wurtzite ZnO (P63mc) (+3.6% biaxial strain in the (0001) plane) was studied in DFT-LDA, where its volume equals 12 Å³ per atom. Experimentally, unstrained ZnO (P63mc) has a volume of 11.90 Å³/atom (298 K, diffraction).
Al2PSb (P3m1) was studied in PET-MAD-S 1.6 (machine-learned potential), where its volume equals 25 Å³ per atom.
Within PET-MAD-S 1.6 (machine-learned potential), carobbiite (KF) is found to have a volume of 19 Å³ per atom. As measured, it has a volume of 19.11 Å³/atom (diffraction).
Within GGA-PBE, Ca2BeN2 (I4/mmm) is found to have a volume of 15 Å³ per atom.
Within PET-OMAD-S (machine-learned potential), Al3BAs4 (P-43m) is found to have a volume of 20 Å³ per atom.
Within GGA-PBEsol, Ti (P6/mmm) (-0.5% [1-100] uniaxial strain) is found to have a volume of 16 Å³ per atom. In experiments on unstrained Ti (P63/mmc), the volume is 17.64 Å³/atom (diffraction).
Within GGA-PBE, hcp Os is found to have a volume of 14 Å³ per atom. When it is measured, the volume is 13.98 Å³/atom (diffraction).
Ge2SiC (P-4m2) (-2% [001] uniaxial strain) was studied in GFN1-xTB (tight binding), where its volume equals 18 Å³ per atom.
Within PET-MAD-S 1.6+D3(BJ) (machine-learned potential), ZnGeN2 (R-3m) (-1.2% biaxial strain in the (0001) plane) is found to have a volume of 9 Å³ per atom. In experiments on unstrained ZnGeN2 (Pna21), the volume is 11.40 Å³/atom (diffraction).
TiP-type ZrAs (P6_3/mmc) (+1% equibiaxial strain in (0001)) was studied in WC, where its volume equals 20 Å³ per atom. In experiments on unstrained ZrAs (P63/mmc), the volume is 20.16 Å³/atom (diffraction).
Within GGA-PBE, rock-salt KBr (Fm-3m) is found to have a volume of 38 Å³ per atom. Experiment gives it a volume of 35.94 Å³/atom (diffraction).
GaAl2P3 (I-4m2) was studied in GGA-PBEsol, where its volume equals 20 Å³ per atom.
TiNiSi (F-43m) was studied in DFT-LDA, where its volume equals 14 Å³ per atom. In experiments on TiNiSi (Pnma), the volume is 13.19 Å³/atom (diffraction).
Sc3AlN4 (P-6m2) was studied in PET-MAD-S 1.6 (machine-learned potential), where its volume equals 13 Å³ per atom.
Within MACE-MPA-0 (machine-learned potential), half-Heusler TiNiSn (under an applied pressure of 5 GPa) is found to have a volume of 17 Å³ per atom. In experiments on TiNiSn (F-43m) at ambient pressure, the volume is 17.44 Å³/atom (diffraction).
Within r2SCAN+rVV10, antifluorite Li2Te (Fm-3m) is found to have a volume of 23 Å³ per atom. As measured, Li2Te (Fm-3m) has a volume of 22.93 Å³/atom (diffraction).
Within optB88-vdW, fcc Ir (under an applied pressure of 7.5 GPa) is found to have a volume of 14 Å³ per atom. Measurements on Ir (Fm-3m) at ambient pressure find a volume of 14.15 Å³/atom (diffraction).
NbSiC2 (P-4m2) was studied in MACE-MPA-0 (machine-learned potential), where its volume equals 12 Å³ per atom.
Within revPBE, rock-salt CaS (Fm-3m) is found to have a volume of 24 Å³ per atom. Measurements on it find a volume of 23.03 Å³/atom (diffraction).
Within CHGNet 0.3.0 (machine-learned potential), zinc-blende BeTe (+2% [111] uniaxial strain) is found to have a volume of 23 Å³ per atom.
hexagonal NbB2 (under an applied pressure of 6 GPa) was studied in PET-OMAD-S (machine-learned potential), where its volume equals 9 Å³ per atom.
RuCu2Al (F-43m) was studied in GGA-PBEsol, where its volume equals 12 Å³ per atom.
Within vdW-DF-cx, zinc-blende CdSe (F-43m) (-0.8% biaxial strain in the (001) plane) is found to have a volume of 28 Å³ per atom. Experiment gives unstrained CdSe (P63mc) a volume of 28.05 Å³/atom (diffraction).
CdZnSe2 (P-4m2) was studied in PET-MAD-S 1.6 (machine-learned potential), where its volume equals 26 Å³ per atom.